Calculated properties

Compound  Symmetry  Case  Functional  Remark  Result  expt.
AlB2-type YSi₂  -  -  DFT (PBEsol)  -  ρ 4.317 g/cc; lattice parameter a 4.073 Å; lattice parameter c 3.884 Å  density = 4.265 g/cm³ (hexagonal, X-ray), a = 3.85, c = 4.14 Å (diffraction)
SnSeTe  P63mc  -  rev-vdW-DF2  without LO-TO splitting  maximum zone-center phonon frequency (no LO-TO splitting) 150 cm⁻¹  -
tetragonal Ba₂ZrNbO₆  P4/mmm  -  DFT (PBE)  -  near-Fermi-level density of states (DOS, window half-width ≈ 0.2 eV) 0.203 states/eV per atom  -
orthorhombic Ti₂PtNiSi₂  Pmn2₁  under biaxial strain of -0.75% in the (010) plane  DFT (PBEsol)  -  volume per atom 13.6 Å3/atom  -
MoZrS₄  -  sheet  DFT (PBEsol)  doubtful  near-Fermi-level density of states (DOS, window half-width ≈ 0.2 eV) 0.560 states/eV per atom  -
YAl3Ga2N6  P3m1  -  DFT (PBEsol)  -  heat of formation -0.90 eV per atom  -
monoclinic AgCuPdSn  Pm  -  vdW-DF-cx  -  heat of formation -0.14 eV per atom  -
monoclinic BaCaGa₂Bi₂  P2/m  -  DFT (PBEsol)  -  heat of formation -0.55 eV per atom  -